{"compound": "SrBi2O6", "space_group": "P-31m", "system": "+1.5% uniaxial strain along [0001]", "method": "DFT-PBEsol", "lattice parameter a [Å]": 5.566, "unit-cell edge length c [Å]": 5.426, "ρ_calc [g/cm3]": 6.864, "mean nearest-neighbour distance [Å]": 2.172, "minimum distance from O to its nearest neighbors [Å]": 2.123, "longest O–X distance (X = first-shell neighbor) [Å]": 2.123, "observed": "unstrained SrBi2O6 (P-31m): a = 5.541, c = 5.34 Å (diffraction)"}
{"compound": "silver hafnium tungsten sulfide (Ag2HfWS6)", "space_group": "R3", "method": "DFT-PBE", "lattice parameter a [Å]": 6.447, "unit-cell edge length c [Å]": 17.13, "ρ_calc [g/cm3]": 6.223, "mean nearest-neighbour distance [Å]": 2.391}
{"compound": "MoTaS2Se2", "space_group": "P3m1", "system": "-0.75% biaxial strain in the (0001) plane", "method": "PBE+D3(BJ)", "lattice parameter a [Å]": 3.265, "unit-cell edge length c [Å]": 12.37, "ρ_calc [g/cm3]": 7.253, "mean nearest-neighbour distance [Å]": 2.471, "minimum distance from Ta to its nearest neighbors [Å]": 2.443, "longest Ta–X distance (X = first-shell neighbor) [Å]": 2.579}
{"compound": "Pd6GeSi2", "space_group": "P-6", "system": "-1.5% biaxial strain in the (0001) plane", "method": "DFT-PBE", "lattice parameter a [Å]": 6.524, "unit-cell edge length c [Å]": 3.583, "ρ_calc [g/cm3]": 9.646, "mean nearest-neighbour distance [Å]": 2.495, "minimum distance from Pd to its nearest neighbors [Å]": 2.442, "longest Pd–X distance (X = first-shell neighbor) [Å]": 2.957}
{"compound": "cobalt nickel silicide (CoNi4Si10)", "space_group": "R-3m", "method": "DFT-PBE", "lattice parameter a [Å]": 3.832, "unit-cell edge length c [Å]": 46.91, "ρ_calc [g/cm3]": 4.799, "mean nearest-neighbour distance [Å]": 2.327, "minimum distance from Ni to its nearest neighbors [Å]": 2.334, "longest Ni–X distance (X = first-shell neighbor) [Å]": 2.394}
{"compound": "chromium boride (CrB4)", "space_group": "Immm", "system": "+2% biaxial strain in the (010) plane", "method": "DFT-PBEsol", "lattice parameter a [Å]": 2.887, "lattice constant b [Å]": 4.684, "unit-cell edge length c [Å]": 5.576, "ρ_calc [g/cm3]": 4.195, "mean nearest-neighbour distance [Å]": 1.831, "minimum distance from B to its nearest neighbors [Å]": 1.759, "observed": "CrB4 (Immm): a = 2.872, b = 4.748, c = 5.486 Å (293 K, diffraction, on the paper's own axes); unstrained CrB4 (orthorhombic, Pnnm): density = 4.25 g/cm³"}
{"compound": "cobalt nickel silicide (CoNi3Si4)", "space_group": "R3", "system": "-1.5% biaxial strain in the (0001) plane", "method": "DFT-PBEsol", "lattice parameter a [Å]": 6.197, "unit-cell edge length c [Å]": 7.759, "ρ_calc [g/cm3]": 6.705, "mean nearest-neighbour distance [Å]": 2.319, "minimum distance from Ni to its nearest neighbors [Å]": 2.317, "longest Ni–X distance (X = first-shell neighbor) [Å]": 2.767}
{"compound": "calcium lead titanium oxide (CaPbTi2O6)", "space_group": "P4mm", "method": "DFT-PBEsol", "lattice parameter a [Å]": 3.851, "unit-cell edge length c [Å]": 8.112, "ρ_calc [g/cm3]": 6.058, "mean nearest-neighbour distance [Å]": 1.994, "minimum distance from Pb to its nearest neighbors [Å]": 2.556, "longest Pb–X distance (X = first-shell neighbor) [Å]": 2.749}
{"compound": "CoFeB", "space_group": "Ima2", "system": "+1.6% biaxial strain in the (001) plane", "method": "DFT-PBEsol", "lattice parameter a [Å]": 4.213, "lattice constant b [Å]": 5.056, "unit-cell edge length c [Å]": 4.904, "ρ_calc [g/cm3]": 7.985, "mean nearest-neighbour distance [Å]": 2.115, "minimum distance from B to its nearest neighbors [Å]": 2.106}
{"compound": "cubic perovskite ZrBaO3", "method": "DFT-PBE", "lattice parameter a [Å]": 4.231, "ρ_calc [g/cm3]": 6.062, "mean nearest-neighbour distance [Å]": 2.291, "minimum distance from O to its nearest neighbors [Å]": 2.116, "longest O–X distance (X = first-shell neighbor) [Å]": 2.116, "observed": "a = 4.193 Å (cubic perovskite), density = 6.26 g/cm³ (pycnometry)"}
{"compound": "Hf4Si3Ge", "space_group": "P2/m", "system": "at 10 GPa", "method": "DFT-PBEsol", "lattice parameter a [Å]": 4.499, "lattice constant b [Å]": 3.799, "unit-cell edge length c [Å]": 7.555, "ρ_calc [g/cm3]": 11.21, "mean nearest-neighbour distance [Å]": 2.669, "average Hf-site bond length (12 nearest neighbors) [Å]": 2.853}
{"compound": "TiHfGeSi3", "space_group": "C2", "method": "DFT-PBE", "lattice parameter a [Å]": 4.997, "lattice constant b [Å]": 8.568, "unit-cell edge length c [Å]": 5.059, "ρ_calc [g/cm3]": 6.747, "mean nearest-neighbour distance [Å]": 2.616, "conventional unit cell angle β [deg]": 119.4}
{"compound": "copper gallium chloride (CuGaCl4)", "space_group": "C2/m", "method": "PBE+D3(BJ)", "lattice parameter a [Å]": 11.72, "lattice constant b [Å]": 3.556, "unit-cell edge length c [Å]": 6.197, "ρ_calc [g/cm3]": 3.607, "mean nearest-neighbour distance [Å]": 2.395, "conventional unit cell angle β [deg]": 101.3}
{"compound": "parkerite-type Bi2Pd3Se2", "method": "DFT-PBEsol", "lattice parameter a [Å]": 11.70, "lattice constant b [Å]": 8.398, "unit-cell edge length c [Å]": 8.386, "ρ_calc [g/cm3]": 9.952, "mean nearest-neighbour distance [Å]": 2.562, "conventional unit cell angle β [deg]": 133.5, "observed": "a = 11.74, b = 8.434, c = 8.416 Å (monoclinic parkerite-type, single crystal, 296 K, single-crystal XRD, on the paper's own axes)"}
{"compound": "Ru7Co intermetallic", "space_group": "P4/mmm", "system": "+1.6% uniaxial strain along [001]", "method": "DFT-PBEsol", "lattice parameter a [Å]": 5.252, "unit-cell edge length c [Å]": 3.789, "ρ_calc [g/cm3]": 12.18, "mean nearest-neighbour distance [Å]": 2.605, "minimum distance from Ru to its nearest neighbors [Å]": 2.584, "longest Ru–X distance (X = first-shell neighbor) [Å]": 2.674}
{"compound": "NbTaAlYO8", "space_group": "P2", "system": "+2% uniaxial strain along [010]", "method": "DFT-PBE", "lattice parameter a [Å]": 4.788, "lattice constant b [Å]": 5.845, "unit-cell edge length c [Å]": 5.088, "ρ_calc [g/cm3]": 6.038, "mean nearest-neighbour distance [Å]": 1.938, "minimum distance from Y to its nearest neighbors [Å]": 2.190}